{"formula": "barium gallium fluoride (BaGaF5)", "sg": "C2/c", "xc": "DFT (PBEsol)", "atomic volume [A^3/atom]": 17.6, "expt.": "BaGaF5 (P212121): volume 14.02 Å³/atom (diffraction)"}
{"formula": "NbMoSe3Te", "sg": "Pmn21", "xc": "r2SCAN+D3(BJ)", "atomic volume [A^3/atom]": 22.5}
{"formula": "potassium copper selenide (KCuSe)", "sg": "P63/mmc", "xc": "DFT (r2SCAN)", "atomic volume [A^3/atom]": 24.1, "expt.": "volume 24.06 Å³/atom (diffraction)"}
{"formula": "Sr2GaSbP", "sg": "P21/m", "xc": "DFT (r2SCAN)", "atomic volume [A^3/atom]": 30.4}
{"formula": "InGa2Al2Sb5", "sg": "Cm", "xc": "PET-OMAD-S (machine-learned potential)", "atomic volume [A^3/atom]": 29.9}
{"formula": "In3Ga3P2As4", "sg": "C222", "xc": "MACE-MPA-0+D3(BJ) (machine-learned potential)", "atomic volume [A^3/atom]": 24.8}
{"formula": "B2 ThSb", "xc": "PET-MAD-S 1.6 (machine-learned potential)", "atomic volume [A^3/atom]": 29.1, "expt.": "ThSb (Fm-3m): volume 31.52 Å³/atom (diffraction)"}
{"formula": "zinc nickel oxide (Zn3NiO4)", "sg": "Cmmm", "xc": "MACE-MPA-0 (machine-learned potential)", "remark": "not the ground state", "atomic volume [A^3/atom]": 10.0}
{"formula": "H2V2O5", "sg": "C2/m", "xc": "r2SCAN+D3(BJ)", "atomic volume [A^3/atom]": 9.1}
{"formula": "bismuth aluminum gallium oxide (Bi2AlGaO6)", "sg": "Pcc2", "xc": "SevenNet-0 (machine-learned potential)", "atomic volume [A^3/atom]": 14.2}
{"formula": "rubidium niobium sulfide (RbNbS3)", "sg": "Cmc21", "xc": "DFT (PBEsol)", "atomic volume [A^3/atom]": 25.1}
{"formula": "ordered Ga0.5Al0.5P", "sg": "R-3m", "xc": "DFT (r2SCAN)", "atomic volume [A^3/atom]": 20.8}
{"formula": "Ga4Al6P2Sb3As5", "sg": "C2", "xc": "DFT (r2SCAN)", "atomic volume [A^3/atom]": 24.1}
{"formula": "BPSe4", "sg": "I-4", "xc": "DFT (r2SCAN)", "atomic volume [A^3/atom]": 23.2}
{"formula": "yttrium nickel germanide (Y2NiGe2)", "sg": "C2/m", "xc": "DFT (PBEsol)", "atomic volume [A^3/atom]": 19.2}
{"formula": "Cs2TaBr2Cl2I2", "sg": "Fmmm", "xc": "r2SCAN-L", "atomic volume [A^3/atom]": 36.7}
{"formula": "NiAs-type AlP", "sg": "P63/mmc", "xc": "DFT (r2SCAN)", "atomic volume [A^3/atom]": 15.9}
{"formula": "Cu-In compound CuIn", "sg": "P6/mmm", "xc": "PET-OMAD-S (machine-learned potential)", "atomic volume [A^3/atom]": 18.0}
{"formula": "Ag2BiO3", "sg": "Pc", "xc": "hybrid DFT (HSE06)", "atomic volume [A^3/atom]": 15.3, "expt.": "volume 14.99 Å³/atom (diffraction)"}
{"formula": "erbium iridium silicide (ErIr2Si2)", "sg": "I4/mmm", "xc": "DFT (PBEsol)", "atomic volume [A^3/atom]": 16.2}
{"formula": "Ti3Cu", "sg": "P4/mmm", "xc": "DFT (r2SCAN)", "atomic volume [A^3/atom]": 15.7, "expt.": "volume 15.53 Å³/atom (diffraction)"}
{"formula": "Li6AsPS2Se6", "sg": "Cm", "xc": "DFT (r2SCAN)", "atomic volume [A^3/atom]": 22.4}
{"formula": "CsLiCdTe2", "sg": "I-4m2", "xc": "DFT (PBEsol)", "atomic volume [A^3/atom]": 32.6}
{"formula": "Ta8Ag3Au", "sg": "P1", "xc": "EAM (force field)", "remark": "doubtful: it relaxed to a cell whose proportions differ from the given one's by over 8%", "atomic volume [A^3/atom]": 18.3}
{"formula": "Sr2AlGeAs", "sg": "P21/m", "xc": "DFT (PBEsol)", "atomic volume [A^3/atom]": 28.6}
{"formula": "wolframite-type ScTaO4", "xc": "DFT (r2SCAN)", "atomic volume [A^3/atom]": 11.7}
{"formula": "barium aluminum gallium oxide (BaAlGaO4)", "sg": "P63", "xc": "SOGGA11", "atomic volume [A^3/atom]": 16.4}
{"formula": "NiCo2Si2", "sg": "Pmma", "xc": "DFT (PBEsol)", "atomic volume [A^3/atom]": 11.2}
{"formula": "ordered Ge0.375Si0.625", "sg": "I-42m", "xc": "DFT (r2SCAN)", "atomic volume [A^3/atom]": 21.0}
{"formula": "Ta-Al compound Ta3Al2", "sg": "P4/mbm", "xc": "MACE-MPA-0 (machine-learned potential)", "atomic volume [A^3/atom]": 17.0}
{"formula": "silver zinc aluminum oxide (AgZn2AlO4)", "sg": "Fmm2", "xc": "DFT (r2SCAN)", "atomic volume [A^3/atom]": 12.2}
{"formula": "SnSSe", "sg": "C2/m", "xc": "rVV10", "atomic volume [A^3/atom]": 25.4}